Crystal; Symmetry; expt.; Method; Result
monoclinic RbFeS2; C2/c; ordered moment 1.8 μB (powder, for Fe, neutron diffraction); DFT-HSE06; "Γ-point frequency of the computational cell's topmost phonon branch 398.4 cm-1; maximum site-projected spin moment 3.713 Bohr magnetons"
AgH3NI; P21/m; -; DFT-r2SCAN; Γ-point frequency of the computational cell's topmost phonon branch 3522 cm-1
Ti4S3O3; C2; -; SevenNet-l3i5 (machine-learned potential); Γ-point frequency of the computational cell's topmost phonon branch 479.0 cm-1
KLiCu2Se2; C2/m; -; DFT-PBEsol; Γ-point frequency of the computational cell's topmost phonon branch 349.2 cm-1